Simulation summary

When NdVO₃ [#221] is calculated with PBEsol, the N(E) within ~0.2 eV of EF is 1.520 states/eV per atom and the spin polarization P close to the Fermi level is 73.94 %.

When Ba3Au4In2 [C2/m] is calculated with r2SCAN, the N(E) within ~0.2 eV of EF is 0.609 states/eV per atom.

When ReFe₂Al [#216] (in the unit cell of MnFe₂Al) is calculated with SCAN (remark: doubtful), the N(E) within ~0.2 eV of EF is 0.976 states/eV per atom, the mean magnitude of the group velocity on the Fermi surface is 2.455 10⁵ m/s, the spin polarization P close to the Fermi level is 21.46 % and the highest spin moment of any atom is 2.215 Bohr magnetons.

We ran r²SCAN-L on Ni5LiP [P4/mmm] (+4.5% uniaxial strain along [110], other dimensions held) and found that its N(E) within ~0.2 eV of EF is 0.950 states/eV per atom, its spin polarization P close to the Fermi level is -49.34 % and its highest spin moment of any atom is 0.353 Bohr magnetons.

We ran PBEsol on CoAgCu₆ [#10] and found that its N(E) within ~0.2 eV of EF is 0.549 states/eV per atom, its spin polarization P close to the Fermi level is -42.40 % and its highest spin moment of any atom is 1.423 Bohr magnetons.

We ran LDA on HfZrC2 [P4/mmm] and found that its N(E) within ~0.2 eV of EF is 0.143 states/eV per atom.

When Hf₂Ge [#140] (ε_[110] = +1.5%, uniaxial) is calculated with vdW-DF3-opt1, the N(E) within ~0.2 eV of EF is 0.414 states/eV per atom, the E(ε) − E(0) is 2.400 meV atom⁻¹ and the stress along the uniaxial loading direction (positive for tension) is 3.081 GPa.

We ran HSE06 on NbCuAl [#74] (in the unit cell of ZrCuAl) and found that its N(E) within ~0.2 eV of EF is 0.456 states/eV per atom, its polycrystalline shear modulus in the Voigt-Reuss-Hill approximation is 68.38 GPa, its Young's modulus (Voigt–Reuss–Hill average) is 164.4 GPa, its Poisson's ratio (Voigt–Reuss–Hill average) is 0.203, its polycrystalline longitudinal elastic wave velocity vl is 5.444 km/s and its polycrystalline transverse sound velocity is 3.325 km/s.

When InAg₂SnBi [#12] is calculated with HISS, the N(E) within ~0.2 eV of EF is 0.339 states/eV per atom.

We ran r2SCAN on Ti₂Mo₂C₃ [#166] and found that its N(E) within ~0.2 eV of EF is 0.518 states/eV per atom.

We ran r²SCAN-L on AlAg₅Zn₂ [#139] (in the unit cell of MgAg₅Zn₂) (remark: doubtful: the k-mesh, or the interpolation on it, may be too coarse) and found that its N(E) within ~0.2 eV of EF is 0.235 states/eV per atom.

When L12 Fe3Ga [Pm-3m] (spins 120° order) is calculated with SOGGA, the N(E) within ~0.2 eV of EF is 1.328 states/eV per atom, the mean magnitude of the group velocity on the Fermi surface is 1.278 10⁵ m/s, the highest spin moment of any atom is 1.961 Bohr magnetons and the ΔE vs. the FM-start solution is 254.6 meV per Fe atom. Experimentally, Fe3Ga (Fm-3m) has an ordered moment of 1.7 μB (for Fe).

We ran HSE06 on Ti₂TaMoRh₂ [#99] and found that its N(E) within ~0.2 eV of EF is 0.621 states/eV per atom.

We ran MS2 on HfWNbC₃ [#156] (in the unit cell of TiWNbC₃) and found that its N(E) within ~0.2 eV of EF is 0.318 states/eV per atom.

We ran PBEsol on MnFe₃Co₂Ni₂ [#38] (at a pressure of 10 GPa) and found that its N(E) within ~0.2 eV of EF is 1.110 states/eV per atom, its spin polarization P close to the Fermi level is 14.12 % and its highest spin moment of any atom is 2.188 Bohr magnetons.

We ran MVS on Ti₄CrPt₃ [#123] (in the unit cell of Ti₄CrNi₃) and found that its N(E) within ~0.2 eV of EF is 0.962 states/eV per atom.

When W₂Ta₃Ni [#123] (shear strain of +4.5% between the [001] and [100] directions) is calculated with HSE06, the N(E) within ~0.2 eV of EF is 0.695 states/eV per atom, the E(ε) − E(0) is 7.370 meV atom⁻¹ and the shear stress σs is 3.257 GPa.

We ran HSE06 on PtCoNi2Al4 [Amm2] and found that its N(E) within ~0.2 eV of EF is 0.230 states/eV per atom, its spin polarization P close to the Fermi level is 4.82 % and its highest spin moment of any atom is 1.458 Bohr magnetons.

We ran r2SCAN on WInO₄ [#65] (ε_[010] = +2%, uniaxial) and found that its N(E) within ~0.2 eV of EF is 0.181 states/eV per atom, its E(ε) − E(0) is 3.721 meV atom⁻¹ and its stress along the uniaxial loading direction (positive for tension) is 5.154 GPa.

When NiAu [R-3m] is calculated with TPSS, the N(E) within ~0.2 eV of EF is 1.231 states/eV per atom, the mean magnitude of the group velocity on the Fermi surface is 3.035 10⁵ m/s, the spin polarization P close to the Fermi level is -68.69 % and the highest spin moment of any atom is 0.483 Bohr magnetons.

When Nb2Co3Al3 [P4mm] is calculated with GAM, the N(E) within ~0.2 eV of EF is 0.765 states/eV per atom.

When fcc gold ((111) biaxial strain, ε = +0.75%) is calculated with AM05, the N(E) within ~0.2 eV of EF is 0.291 states/eV per atom and the mean magnitude of the group velocity on the Fermi surface is 13.24 10⁵ m/s.

We ran r2SCAN on Fe₂Pt₅Zn [#139] and found that its N(E) within ~0.2 eV of EF is 0.610 states/eV per atom, its spin polarization P close to the Fermi level is -28.28 % and its highest spin moment of any atom is 3.326 Bohr magnetons.

We ran AM05 on InCo2AsP [Fmm2] (on the lattice of MgCo2AsP) and found that its N(E) within ~0.2 eV of EF is 0.704 states/eV per atom.